DFT results

When HfSnO4 (Cmmm) is calculated with DFT (PBEsol), the total energy with respect to the R-3m structure is -117.8 meV/atom.
When a freestanding sheet of TlI (+2% biaxial strain in its plane) is calculated with WC, the hole eff. mass (directional harmonic avg.) is 0.395 m0.
We ran PET-OMat-S (machine-learned potential) on WCo2 (P-3m1) (on the lattice of WMo2) and found that its lowest zone-centre optic mode frequency (negative when imaginary) is 60.51 cm⁻¹.
When BaCaSn2O6 (Imm2) is calculated with DFT (PBE), the ΔHf is -2.17 eV/atom.
We ran GFN1-xTB (tight binding) on open-framework Si (Si24) and found that its bulk modulus is 72 GPa. Experimentally, it has a bulk modulus of 91 GPa (powder, synchrotron X-ray diffraction in a diamond anvil cell).
When NaLiBa2Bi2 (P-62m) is calculated with PBE+D3(BJ), the ΔHf is -0.89 eV/atom.
When Au is calculated with DFT (r2SCAN), the D(E) averaged from about 0.2 eV below to about 0.2 eV above EF is 0.271 states/eV per atom, the Fermi velocity averaged over the Fermi surface is 14.26 10⁵ m/s, the Voigt–Reuss–Hill shear modulus is 20.81 GPa, the E_Hill is 59.74 GPa, the elastic tensor component C11 is 170.9 GPa and the elastic tensor component C12 is 146.6 GPa. Experimentally, it has a shear modulus of 27 GPa, a Young's modulus of 81 GPa (hard), a C11 of 186 GPa (single crystal, 298 K, adiabatic) and a C12 of 163 GPa (fcc, 298 K).
When antifluorite Li2Se (Fm-3m) is calculated with GW (G₀W₀@PBE), the calculated lowest direct bandgap is 5.019 eV.